Simulation summary

crystal; space group; system; observed; functional; remark; result
Fe2PtPdSi2; P4mm, no. 99; -; -; GGA-PBEsol; -; magnetic moment per atom 0.59 μB per atom
Ti2WAl2Ga; C2/m, no. 12; -; -; PET-OMat-S (machine-learned potential); -; "G_Hill 82.82 GPa; E_Hill 204.9 GPa; frequency of the highest optical mode at Γ in the computed cell 496.9 cm^-1; Poisson's ratio νH in the Hill approximation 0.237; longitudinal wave velocity of the polycrystalline aggregate 5.917 km/s; transverse acoustic velocity vT in polycrystalline form 3.474 km/s"
Co4Ag; R-3m, no. 166; -; -; PBEsol+DMFT; -; "maximum long-time d-shell magnetic moment in the paramagnetic phase 0.971 μ_B; maximum instantaneous local moment of a d shell 1.667 μ_B; quasi-particle mass in units of the bare band mass 2.550"
SrCu3Si; P4/nmm; -; -; MS-PBEl; -; DOS near EF (about ±0.4 eV) 0.420 states/eV per atom
RuBC; Pmm2, no. 25; superlattice period 1 + 1; -; revTPSS; -; DOS near EF (about ±0.4 eV) 0.667 states/eV per atom
MoAs; P-6m2; -; -; SCAN; -; enthalpy of formation -0.26 eV atom⁻¹
Pd3Pb; Pm-3m; -; formation enthalpy = -118 kJ/mol (give or take 0.032, by direct synthesis calorimetry); vdW-DF3-opt2; doubtful: it includes the strain energy of another functional's geometry; enthalpy of formation -0.29 eV atom⁻¹
TaNiPt; C2/m, no. 12; superlattice period 2 + 2; -; SevenNet-l3i5 (machine-learned potential); -; bulk modulus B0 217 GPa